{"formula": "Pd2NiGe2Si", "sg": "P-4m2", "xc": "DFT (LDA)", "remark": "doubtful: it includes the strain energy of another functional's geometry", "formation energy from the elements [eV/atom]": -0.36}
{"formula": "vanadium dioxide (VO2)", "sg": "I4/mmm, tetragonal", "xc": "DFT-PBE", "formation energy from the elements [eV/atom]": -2.37, "measured": "VO2 (α): formation enthalpy -715.5 kJ/mol, or -2.4718 eV/atom (298 K)"}
{"formula": "Al1 As1 In1 P1", "sg": "P3m1, trigonal", "xc": "DFT-PBE", "formation energy from the elements [eV/atom]": -0.38}
{"formula": "Co1 Ni2 Pt1", "sg": "R-3m, rhombohedral", "xc": "DFT-PBE", "remark": "doubtful: it includes the strain energy of another functional's geometry", "formation energy from the elements [eV/atom]": 0.03}
{"formula": "Zn6Sb3As", "sg": "R-3m", "xc": "PET-MAD-S 1.6 (machine-learned potential)", "formation energy from the elements [eV/atom]": 0.05}
{"formula": "Na1 Sb1", "sg": "F-43m, cubic", "xc": "PBEsol+D3(BJ)", "remark": "doubtful: it includes the strain energy of another functional's geometry", "formation energy from the elements [eV/atom]": 0.81, "measured": "Na1 Sb1 (P21/c): formation enthalpy -66.2 kJ/mol (at 298 K)"}
{"formula": "Ge2SbGaTe5", "sg": "P3m1", "xc": "DFT (LDA)", "formation energy from the elements [eV/atom]": -0.12}
{"formula": "La1 Na1 O6 Ru2", "sg": "Amm2, orthorhombic", "xc": "DFT-PBE", "formation energy from the elements [eV/atom]": -1.69}